Formula	Space group	System	Theory	Remark	Result	experiment
α-NaCoO2	-	(11-20) slab, 7.2 Å film	r2SCAN+rVV10	-	ionization potential 3.67 eV	-
La2LuScO6	#146	-	r2SCAN	-	hole mass (harmonic mean over directions) 1.162 m_e	-
CdZn3O4	Pm	-	HSE06+D3(BJ)	-	calculated band gap 1.85 eV	CdZn3O4 (alloy, P63mc): band gap 2.46 eV (film, near-band-edge luminescence)
SnSi2Ge3	#8	neutral silicon antisite on the germanium site (Si_Ge) (next to 1 Ge, 1 Si and 2 Sn), 36-atom cell, from the pure elements	PBE	-	formation energy 0.09 eV	-
CuCrS2	#160	neutral missing sulfur atom (v_S) (6-fold site), 28-atom cell, from the pure elements	r2SCAN	-	formation energy 2.79 eV	-
HfNbTi2O8	#1	neutral titanium self-interstitial (Ti_i), 36-atom cell, from the pure elements	PBEsol	-	formation energy 0.40 eV	-
PbSnSe2	#166	neutral selenium antisite on the tin site (Se_Sn), 28-atom cell, from the pure elements	PBE	doubtful: it includes the strain energy of another functional's geometry	formation energy 2.04 eV	-
CuInP2Se6	P-31c	sheet, 2 layers	PBE+D3(BJ)	-	mean distance to the nearest neighbour 2.280 Å; height between the outermost atoms 10.09 Å; mean spacing of the layers 6.409 Å	-
h-MgO	#194	(11-20) slab, 8.7 Å film	PBEsol	-	electron affinity 2.26 eV	MgO (Fm-3m): electron affinity 0.85 eV
CuPt-ordered InGaSb2	R3m	(11-20) surface, 11.4 Å film	LAK	-	electron affinity 3.96 eV	-
TiC	#166	neutral missing carbon atom (v_C), under +3% of biaxial strain in the (111) plane, 32-atom cell	r2SCAN	-	density of states within about 0.4 eV of the Fermi level 0.216 states/eV per atom	-
AgAu3As4O12	C2	-	PBE	-	volume 21.4 Å³ per atom	-
B2 CoAl	Pm-3m	neutral H interstitial, 32-atom cell	PBE	-	net spin moment of the cell 0.417 μB; largest spin moment on one atom 0.058 μB	-
Mg2SnCdSe4	#123	-	PBEsol	-	density of states within about 0.4 eV of the Fermi level 0.089 states/eV per atom	-
In2NSb	#160	(11-20) slab, 7.8 Å film	PBEsol+D3(BJ)	-	work function 4.21 eV	-
ZrMo3Te8	#6	bromine-on-tellurium substitution (Br_Te) (site 3 of 8), 1 in 16	r2SCAN+D3(BJ)	-	density of states within about 0.4 eV of the Fermi level 0.484 states/eV per atom	-
Ga5Al2P2As5	#8	neutral missing arsenic atom (v_As) (site 4 of 5), 42-atom cell	revPBE+D3(BJ)	doubtful	net spin moment of the cell 0.333 μB; largest spin moment on one atom 0.035 μB	-
HfZrS4	#12	2D slab, 1 layer	HSE06@PBE	-	electron affinity 4.76 eV	-
IrPtSi2	#31	-	PET-MAD-S 1.6 (machine-learned potential)	-	formation energy -0.76 eV per atom	-
TiMoSi2	Pmn21	neutral Si-on-Ti antisite, 32-atom cell, from the pure elements	r2SCAN	doubtful: it includes the strain energy of another functional's geometry	formation energy 4.02 eV	-
TiPtCuAl3	#38	-	PBEsol	-	density of states within about 0.4 eV of the Fermi level 0.488 states/eV per atom	-
rutile HfO2	P42/mnm	-	PBE	-	calculated smallest direct gap 3.966 eV	HfO2 (monoclinic, P21/c): smallest direct gap 5.61 eV (powder, 300 K, diffuse reflectance)
AlNbCSi	#160	neutral aluminum antisite on the silicon site (Al_Si), 28-atom cell	LDA	-	density of states within about 0.4 eV of the Fermi level 0.288 states/eV per atom	-
NbSe2	#194	2D slab, 1 layer	PET-MAD-S 1.6 (machine-learned potential)	doubtful: it includes the strain energy of another functional's geometry	formation energy -0.96 eV per atom	-